Simulation summary

Calculations on CaN6 (Fddd) (-1.2% biaxial strain in the (100) plane) with PBEsol yield a mean electron effective mass of 0.80 m_e.

Calculations on Cd5OTe4 (No. 119) with r²SCAN yield a hole mass (harmonic mean over directions) of 0.767 m_e, a shear modulus (Hill average) of 13.20 GPa, a Young's modulus (Hill average) of 36.30 GPa, an elastic constant C11 of 75.86 GPa and an elastic constant C12 of 37.05 GPa.

Calculations on Be2Cl3I (Cm) with HSE06+BSE yield a binding energy of the lowest direct exciton of 1.879 eV, an energy of the lowest bright exciton of 5.410 eV and a refractive index at 589 nm with excitons of 1.817.

With PBEsol, we obtain for La2Cu2AlInGa4 (No. 25) (-0.75% (100) biaxial strain) a calculated band gap of 0.00 eV.

With LDA, we obtain for Li2Nb2Se3S (No. 156) a hole mass (harmonic mean over directions) of 0.654 m_e.

Calculations on KOsOCl4 (No. 12) with r²SCAN+D3(BJ) yield a formation energy of -1.22 eV/atom.

With DD-r²SCANH, we obtain for C28H16N2 (C2/c) (+1.2% shear strain between [010] and [001]) (remark: doubtful: the k-mesh, or the interpolation on it, may be too coarse) a calculated band gap of 2.73 eV.

Calculations on CuCdGe2As4 (No. 82) with HSE06 yield a calculated band gap of 0.00 eV.

With r²SCAN, we obtain for Mn5Pt4Au (P4/mmm) (remark: not the ground state) a density of states within about 0.2 eV of the Fermi level of 0.301 states/eV per atom, a shear modulus (Hill average) of 70.77 GPa, a Young's modulus (Hill average) of 185.8 GPa, an elastic constant C11 of 264.4 GPa, an elastic constant C12 of 97.20 GPa and an elastic constant C13 of 139.3 GPa.

Calculations on FePtPdNi (No. 10) with LDA yield a calculated band gap of 0.00 eV.

With HSE06, we obtain for Lu2S3 (Pnma) (-2% uniaxial strain along [001]) a calculated smallest direct gap of 1.485 eV.

Calculations on CrSi2 (chromium disilicide) (No. 70) (+1.12% shear deformation between [010] and [100]) with SevenNet-0 (machine-learned potential) yield an energy relative to the unstrained cell of 0.345 meV/atom and a shear stress of 0.837 GPa.

With r²SCAN+D3(BJ), we obtain for bromoform (CHBr3) (No. 173) (at a pressure of 3 GPa) a volume of 19.9 Å³/atom.

With r²SCAN+rVV10, we obtain for C5H4F2OS2 (No. 15) (remark: doubtful) a hole mass (harmonic mean over directions) of 3.574 m_e.

Calculations on Ag2HgSnSe4 (Pmn21) (-2% uniaxial strain along [001]) with PBEsol yield a volume of 27.2 Å³/atom. When unstrained Ag2HgSnSe4 (Pmn21) is measured, the volume is 27.13 Å³/atom (diffraction).

With r²SCAN, we obtain for Sc4SbTe3 (No. 13) a calculated band gap of 0.00 eV.

With PBEsol, we obtain for V3GaC (No. 63) (at a pressure of 6 GPa) a density of states within about 0.2 eV of the Fermi level of 0.596 states/eV per atom.

Calculations on CSc2 (No. 164) with PBEsol yield a density of states within about 0.2 eV of the Fermi level of 0.909 states/eV per atom and a mean Fermi velocity of 2.156 10⁵ m/s.

Calculations on Rb5RhSO2 (No. 123) with PBEsol yield a lowest optical phonon at the zone centre (negative if imaginary) of 13.47 cm⁻¹.

Calculations on HfV2SiC4 (No. 156) (at a pressure of 16 GPa) with PBEsol yield a volume of 11.0 Å³/atom.

With r²SCAN, we obtain for ScIrCo2 (No. 123) (at the lattice parameters of ScIrRh2) a net magnetic moment of 0.91 μB/atom.

With GAM, we obtain for SrNiCu4 (No. 187) a density of states within about 0.2 eV of the Fermi level of 0.362 states/eV per atom.

Calculations on Ca2Au2AsSb (No. 156) (+1% (0001) biaxial strain) with MACE-MPA-0 (machine-learned potential) yield an energy relative to the unstrained cell of 2.032 meV/atom and a mean in-plane stress, positive in tension of 1.303 GPa.

Calculations on CePd2In (No. 225) with AM05 yield a calculated band gap of 0.00 eV. As measured, CePd2In (P63/mmc) has a band gap of 0 eV (a metal, no gap).